BrFOSn$_{2}$ (Cmme) (shear strain of +3.6% between the [010] and [001] directions) was studied in r2SCAN+D3(BJ)-ATM, where its lowest Γ-point phonon frequency excluding acoustic modes (imaginary reported as negative) equals 51.06 cm-1, its direction-averaged optical dielectric constant equals 5.625 and its n$_{∞}$ (orientational average) equals 2.372.
MgCu2PbTe4 (I-42m) was studied in LDA, where its lowest Γ-point phonon frequency excluding acoustic modes (imaginary reported as negative) equals 38.02 cm-1.
Within PET-OMAD-S (machine-learned potential), Hf$_{2}$KN$_{3}$ (P$\bar{3}$m1) is found to have a lowest Γ-point phonon frequency excluding acoustic modes (imaginary reported as negative) of 67.00 cm-1.
CuGaNiSr (R3m) was studied in GGA-PBEsol, where its lowest Γ-point phonon frequency excluding acoustic modes (imaginary reported as negative) equals 70.03 cm-1.
Within BEEF-vdW, SrCO3 (R3m) is found to have a lowest Γ-point phonon frequency excluding acoustic modes (imaginary reported as negative) of 57.33 cm-1.
Within GFN1-xTB (tight binding), GeSi (Amm2) (shear strain of +4.5% between the [100] and [001] directions) is found to have a lowest Γ-point phonon frequency excluding acoustic modes (imaginary reported as negative) of 60.40 cm-1.
MoV$_{2}$W (Fm$\bar{3}$m) (at 1.5 GPa) was studied in LDA, where its lowest Γ-point phonon frequency excluding acoustic modes (imaginary reported as negative) equals 200.2 cm-1.
AgCsF$_{6}$Pt (P312) was studied in GGA-PBEsol, where its lowest Γ-point phonon frequency excluding acoustic modes (imaginary reported as negative) equals 32.68 cm-1, its direction-averaged optical dielectric constant equals 2.441, its n$_{∞}$ (orientational average) equals 1.562 and its birefringence (n$_{e}$ − n$_{o}$) equals -0.139.
MgSe$_{2}$Sr (R3m) was studied in GGA-PBEsol, where its lowest Γ-point phonon frequency excluding acoustic modes (imaginary reported as negative) equals 103.1 cm-1, its direction-averaged optical dielectric constant equals 6.185, its n$_{∞}$ (orientational average) equals 2.487 and its birefringence (n$_{e}$ − n$_{o}$) equals 0.108.
BN (F-43m) (+1% uniaxial strain along [001]) was studied in r²SCAN, where its lowest Γ-point phonon frequency excluding acoustic modes (imaginary reported as negative) equals 1030 cm-1, its direction-averaged optical dielectric constant equals 4.462, its n$_{∞}$ (orientational average) equals 2.112 and its birefringence (n$_{e}$ − n$_{o}$) equals 0.013. Experimentally, unstrained BN (F-43m) has an electronic permittivity of 4.5. Experimentally, unstrained BN (cubic, F-43m) has a refractive index of 2.12. Experimentally, unstrained BN (hexagonal layered (hBN), P63/mmc) has a size of the birefringence of 0.9 (single crystal, at 250 nm, optically negative, imaging spectroscopic ellipsometry).
Within SevenNet-0 (machine-learned potential), CsGeIO$_{6}$ (P312) is found to have a lowest Γ-point phonon frequency excluding acoustic modes (imaginary reported as negative) of 47.48 cm-1.
Sr2IrH5 (I4mm) was studied in PET-OMAD-S (machine-learned potential), where its lowest Γ-point phonon frequency excluding acoustic modes (imaginary reported as negative) equals 119.9 cm-1.
Mg$_{2}$O$_{3}$Zn (P3m1) was studied in GGA-PBEsol, where its lowest Γ-point phonon frequency excluding acoustic modes (imaginary reported as negative) equals 68.48 cm-1, its average κ$_{L}$ at 300 K equals 32.18 W/m·K, its phonon thermal conductivity κ$_{ph}$ in the plane normal to c at 300 K equals 40.30 W/m·K, its phonon thermal conductivity along the c-axis at 300 K equals 15.96 W/m·K and its isotopically pure lattice thermal conductivity κ$_{pure}$ at 300 K, averaged over x, y and z equals 34.59 W/m·K.
AlB$_{2}$GaN$_{4}$ (R3m) (-0.5% biaxial strain parallel to (0001)) was studied in GGA-PBEsol, where its lowest Γ-point phonon frequency excluding acoustic modes (imaginary reported as negative) equals 119.4 cm-1, its average κ$_{L}$ at 300 K equals 35.98 W/m·K, its phonon thermal conductivity κ$_{ph}$ in the plane normal to c at 300 K equals 43.45 W/m·K and its isotopically pure lattice thermal conductivity κ$_{pure}$ at 300 K, averaged over x, y and z equals 37.45 W/m·K.
Al$_{2}$AsSb (Pmn2$_{1}$) was studied in GGA-PBEsol, where its lowest Γ-point phonon frequency excluding acoustic modes (imaginary reported as negative) equals 41.21 cm-1.
Ga$_{2}$Hg$_{2}$Sr (I4/mmm) was studied in MACE-MPA-0 (machine-learned potential), where its lowest Γ-point phonon frequency excluding acoustic modes (imaginary reported as negative) equals 16.88 cm-1.
O$_{2}$Sc$_{3}$Se$_{2}$ (C2/m) was studied in r²SCAN, where its lowest Γ-point phonon frequency excluding acoustic modes (imaginary reported as negative) equals 95.55 cm-1.
Within GGA-PBEsol, AgInMg$_{2}$Se$_{4}$ (I$\bar{4}$2m) (at 2 GPa) is found to have a lowest Γ-point phonon frequency excluding acoustic modes (imaginary reported as negative) of 34.34 cm-1.
Within GGA-PBEsol, K$_{2}$LaO$_{6}$Ru (Fm$\bar{3}$m) is found to have a lowest Γ-point phonon frequency excluding acoustic modes (imaginary reported as negative) of 21.16 cm-1.
CuSr$_{2}$Zn (R3m) was studied in HSE06+D3(BJ), where its lowest Γ-point phonon frequency excluding acoustic modes (imaginary reported as negative) equals 69.76 cm-1.
Within r²SCAN, Cd$_{3}$Se$_{4}$Zn (R3m) (at 3 GPa) is found to have a lowest Γ-point phonon frequency excluding acoustic modes (imaginary reported as negative) of 22.75 cm-1.
Within HSE, CdKNaS$_{4}$Sn (I$\bar{4}$) is found to have a lowest Γ-point phonon frequency excluding acoustic modes (imaginary reported as negative) of 68.40 cm-1.
Ge$_{2}$PtZr (P4/nmm) was studied in GGA-PBEsol, where its lowest Γ-point phonon frequency excluding acoustic modes (imaginary reported as negative) equals 77.99 cm-1, its phonon-induced electrical resistivity parallel to the basal plane at 300 K equals 26.28 uOhm cm, its phonon-limited resistivity along the c axis at 300 K equals 44.97 uOhm cm, its electron-phonon mass enhancement parameter λ equals 0.568 and its electronic mean free path ℓ at 300 K equals 5.213 nm.
Within GGA-PBEsol, Sr2ScTaO6 (I4/m) is found to have a lowest Γ-point phonon frequency excluding acoustic modes (imaginary reported as negative) of -51.32 cm-1, a direction-averaged optical dielectric constant of 4.732, a n$_{∞}$ (orientational average) of 2.175 and a birefringence (n$_{e}$ − n$_{o}$) of 0.025.
Ag2ZnSiS4 (Pc) (+3% biaxial strain in the (010) plane, other dimensions held) was studied in GGA-PBEsol, where its lowest Γ-point phonon frequency excluding acoustic modes (imaginary reported as negative) equals 31.59 cm-1, its direction-averaged optical dielectric constant equals 6.712 and its n$_{∞}$ (orientational average) equals 2.591.
BeCdSeTe (Pmm2) (+0.5% biaxial strain parallel to (100)) was studied in r²SCAN, where its lowest Γ-point phonon frequency excluding acoustic modes (imaginary reported as negative) equals 67.37 cm-1.
Within HSE, AuGaSe$_{2}$ (P4$_{2}$/m) (+2% biaxial (110) strain at constant perpendicular cell length) is found to have a lowest Γ-point phonon frequency excluding acoustic modes (imaginary reported as negative) of 43.64 cm-1.
Cs$_{2}$Pd$_{2}$PtSe$_{4}$ (Fmmm) (+0.75% biaxial strain parallel to (010)) was studied in GGA-PBEsol, where its lowest Γ-point phonon frequency excluding acoustic modes (imaginary reported as negative) equals 43.62 cm-1.
SSeSr$_{5}$Te$_{3}$ (Cm) was studied in HSE, where its lowest Γ-point phonon frequency excluding acoustic modes (imaginary reported as negative) equals 54.45 cm-1.
Within r²SCAN, Cl$_{6}$SnZr (R$\bar{3}$) is found to have a lowest Γ-point phonon frequency excluding acoustic modes (imaginary reported as negative) of 39.47 cm-1.
Within GGA-PBEsol, KNa2BP2 (I4/mmm) is found to have a lowest Γ-point phonon frequency excluding acoustic modes (imaginary reported as negative) of 55.83 cm-1, a direction-averaged optical dielectric constant of 4.711 and a n$_{∞}$ (orientational average) of 2.170.
Within GGA-PBEsol, OSc$_{6}$Zn$_{2}$ (Fm$\bar{3}$m) (in the unit cell of Mg$_{2}$Sc$_{6}$O) is found to have a lowest Γ-point phonon frequency excluding acoustic modes (imaginary reported as negative) of -60.64 cm-1.